Simulation summary

Formula & Space group & System & Method & Remark & Result & lab value \\
\hline
Li3As & P63/mmc & - & PBEsol & - & m$_{e}$* 0.28 m0 & - \\
BN & F-43m & - & PBEsol & - & hole effective mass (harmonic mean over directions) 0.518 m0; Hill shear modulus 388.2 GPa; Young's modulus (Voigt–Reuss–Hill average) 872.0 GPa; C$_{11}$ 792.2 GPa; C$_{12}$ 182.2 GPa & shear modulus 409 GPa (cubic), Young's modulus 890 GPa (cubic, polycrystal, sintered single-phase compact), C11 820 GPa (cubic, 298 K), C12 190 GPa \\
tetragonal barium dioxide & I4/mmm, tetragonal & +2.4% biaxial strain parallel to (001) & SevenNet-0 (machine-learned potential) & - & V/N 18.0 Å³ per atom & unstrained BaO2 (I4/mmm): volume 16.52 Å³/atom (diffraction) \\
Mg4TeSe3 & Cm & - & PET-OMAD-S (machine-learned potential) & - & formation energy -1.11 eV atom⁻¹ & - \\
GePdSi & P4/nmm, tetragonal & - & PBEsol & - & lowest optical phonon frequency at Γ (imaginary shown as negative) -166.3 cm⁻¹ & - \\
Sr2HgN2 & I4/mmm & - & PET-OMAD-S (machine-learned potential) & - & average κ$_{L}$ at room temperature 5.472 W m⁻¹ K⁻¹; basal-plane (⊥ c) lattice thermal conductivity at room temperature 4.819 W m⁻¹ K⁻¹; c-axis κ$_{lat}$ at room temperature 6.779 W m⁻¹ K⁻¹; orientation-averaged phonon thermal conductivity at room temperature for isotopically pure material 5.510 W m⁻¹ K⁻¹ & - \\
YScGa2N4 & P4mm & - & PET-OMat-S+D3(BJ) (machine-learned potential) & - & lowest optical phonon frequency at Γ (imaginary shown as negative) -233.4 cm⁻¹ & - \\
RuIrSi$_{2}$ & P4/mmm, tetragonal & - & PBEsol & - & V/N 12.8 Å³ per atom & - \\
fluorite-type AuGa$_{2}$ & - & - & r²SCAN & - & average DOS within approximately ±0.2 eV of the Fermi level 0.292 states/eV per atom; average Fermi velocity 11.58 10⁵ m/s; Hill shear modulus 18.43 GPa; Young's modulus (Voigt–Reuss–Hill average) 51.59 GPa; C$_{11}$ 99.96 GPa; C$_{12}$ 78.19 GPa & - \\
perovskite KVF3 & Pm-3m & - & PBEsol & not the ground state & calculated density 3.520 g cm⁻³; avg. NN distance r$_{NN}$ 2.225 Å; unit-cell edge length a 4.109 Å; average V-site bond length (6 nearest neighbors) 2.054 Å & a = 4.131 Å (cubic perovskite) \\
lithium iodide & Fm$\bar{3}$m, cubic & - & HSE06@PBE & - & calculated band gap 5.25 eV & band gap 6.1 eV (rock salt, mostly low-temperature values) \\
wurtzite aluminium nitride & P6$_{3}$mc, hexagonal & - & PBEsol & - & lowest optical phonon frequency at Γ (imaginary shown as negative) 233.3 cm⁻¹; average κ$_{L}$ at room temperature 305.1 W m⁻¹ K⁻¹; basal-plane (⊥ c) lattice thermal conductivity at room temperature 314.8 W m⁻¹ K⁻¹; c-axis κ$_{lat}$ at room temperature 285.8 W m⁻¹ K⁻¹; orientation-averaged phonon thermal conductivity at room temperature for isotopically pure material 305.5 W m⁻¹ K⁻¹ & thermal conductivity 2.5 W/(cm K), or 250 W/(m K) (wurtzite, single crystal, 300 K), thermal conductivity 180 W/(m K) (substrate ceramic) \\